DFT results

(0 1 0) orthorhombic Pd2PtB surface (space group Pnma), slab: large
functional: RPBE
E_ads(H) from RPBE: -0.13 eV
E_ads(S) from RPBE: -0.71 eV
hydrogen adsorption energy minus sulfur adsorption energy calculated with the RPBE functional: 0.58 eV

antifluorite-type rubidium oxide
functional: HSE06+D3
computed lowest direct bandgap: 3.72 eV
computed band gap with SOC: 2.92 eV
D_calc: 4.31 g cm⁻³
energy relative to the most stable decomposition products: -173 meV per atom
measured: density = 4 g/cm³ (cubic, 298 K)

LaAg3Sb2S6 (space group R3)
functional: DFT-HSE06
computed VBM–CBM gap: 2.02 eV

LaPd5 (space group P6/mmm)
functional: DFT-PBEsol
D_calc: 10.35 g cm⁻³
energy relative to the most stable decomposition products: -22 meV per atom
total density of states (TDOS) at EF: 0.98 per eV per atom

Li6O(AsO4)Cl (space group F-43m), (211) surface
functional: DFT-r2SCAN
surface energy: 0.74 J/m2

Ti2TaO2N (space group Amm2)
functional: DFT-PBEsol
net magnetization: 0.00 μB/atom

tetragonal K2MgSiS4 (space group I-42m)
functional: DFT-HSE06
computed lowest direct bandgap: 4.89 eV

Zr2PdPt6Au (space group C2/m), (001) surface
functional: DFT-PBEsol
E_vac − EF: 5.05 eV

antiperovskite Fe2Ni2N (space group P4/mmm)
functional: DFT-r2SCAN
net magnetization: 1.35 μB/atom

(0001) hexagonal Ni5Ge2Bi surface (space group P63/mmc)
functional: DFT-r2SCAN
remark: on the Ni side of (0001), next to Ni
r2SCAN activation energy for H2 dissociation from the gas phase: 0.58 eV
ΔE‡_diss(H2*, r²SCAN): 1.22 eV
r2SCAN transition-state energy for H2 dissociation: 0.58 eV
r2SCAN dissociative adsorption energy of H2 (adjacent fragments): -0.07 eV

TaV4S8 (space group Cm)
functional: DFT-r2SCAN
mean atomic volume: 18.2 Å³ per atom

Hf4Cu7ZnSi8 (space group P-42m)
functional: DFT-r2SCAN
shear modulus: 52 GPa
E: 141 GPa

MgZr4Ni4Cu2Pb4Sn (space group I-4)
functional: r2SCAN+rVV10
formation energy from the elements: -0.34 eV per atom

orthorhombic Sc2ZrO4 (space group Cmcm)
functional: DFT-r2SCAN
mean atomic volume: 11.4 Å³ per atom

orthorhombic PaON (space group Pnma)
functional: optB86b-vdW
formation energy from the elements: -2.95 eV per atom

monoclinic YMg2TaO6 (space group Pc)
functional: DFT-r2SCAN
remark: without LO-TO splitting
highest Γ-point phonon frequency: 778 cm^-1

hexagonal yttrium orthoaluminate (YAlO3) (space group P63cm)
functional: derived from a search for surface states (r2SCAN)
semilocal Eg(surface)/Eg(bulk): 84 %

monoclinic Ba2SrIrO6 (space group C2/m)
functional: DFT-r2SCAN
lowest zone-centre optical mode frequency: 54 cm^-1

orthorhombic Ni12Pd4B (space group Cmcm)
functional: DFT-r2SCAN
D_calc: 9.74 g cm⁻³
energy relative to the most stable decomposition products: 74 meV per atom
cohesive energy (E_coh): 4.61 eV per atom
total density of states (TDOS) at EF: 0.69 per eV per atom

tetragonal PbMgTeO6 (space group P42nm)
functional: DFT-r2SCAN
net magnetization: 0.00 μB/atom

trigonal Mg5Zn4O9 (space group P-3m1)
functional: DFT-r2SCAN
shear modulus: 96 GPa
E: 244 GPa

LiHf3Al2 (space group Fd-3m)
functional: DFT-r2SCAN
computed VBM–CBM gap: 0.00 eV

monoclinic LiCaAlN2 (space group P21/c)
functional: DFT-r2SCAN
electronic part of the relative permittivity at the r²SCAN level: 4.81

hexagonal KTi6Sb8 (space group P6/mmm)
functional: r2SCAN+rVV10
net magnetization: 0.00 μB/atom

Hg2Cd5Zn2Te3Se6 (space group P1)
functional: r2SCAN+rVV10
formation energy from the elements: -0.56 eV per atom

alpha-dinitrogen tetroxide
functional: r2SCAN+rVV10
D_calc: 2.09 g cm⁻³
energy relative to the most stable decomposition products: -65 meV per atom
cohesive energy (E_coh): 3.73 eV per atom
measured: density = 1.979 g/cm³ (solid, 78 K)

orthorhombic Co3Au2HgSn2 (space group Fmmm)
functional: DFT-r2SCAN
mean atomic volume: 17.8 Å³ per atom

triclinic Ba3PdV4(PO4)8 (space group P1)
functional: r2SCAN+U
remark: the magnetic order is undecided
largest atom-resolved magnetic moment: 0.82 Bohr magnetons
magnetization: 0.07 T
lowest energy among non-FM spin configurations, referenced to FM: 0.0 meV per magnetic atom

hexagonal LaHo3(OH)12 (space group P-6)
functional: DFT-r2SCAN
formation energy from the elements: -2.10 eV per atom

orthorhombic magnesium orthotitanate (Mg2TiO4) (space group Pnma)
functional: DFT-r2SCAN
bulk modulus: 115 GPa
measured: Mg2TiO4 (cubic inverse spinel, Fd-3m): bulk modulus = 166 GPa (powder, 300 K, high-pressure XRD)

orthorhombic Zr4VMoC2N2 (space group Pmma)
functional: DFT-r2SCAN
shear modulus: 155 GPa
E: 383 GPa

monoclinic Hf2TaC3 (space group C2/m)
functional: DFT-r2SCAN
mean atomic volume: 12.0 Å³ per atom